1. trigonal Ga2Al2P3As (#156): DFT-PBEsol formation enthalpy -0.44 eV/atom
2. rock-salt MgS (Fm-3m), +1% biaxial strain in the (001) plane: RPBE average volume per atom 18.6 Å³/atom; vs measured: unstrained MgS (Fm-3m): volume = 17.61 Å³/atom (diffraction)
3. tetragonal lithium metaborate (#122): HSE06@PBE calculated Eg^dir 9.268 eV; vs measured: LiBO2 (P21/c): optical gap = 7.56 eV (vacuum-UV transmission cutoff)
4. cubic Li2AuIn (#216): DFT-PBEsol (remark: without LO-TO splitting) top zone-centre optical mode 357 cm⁻¹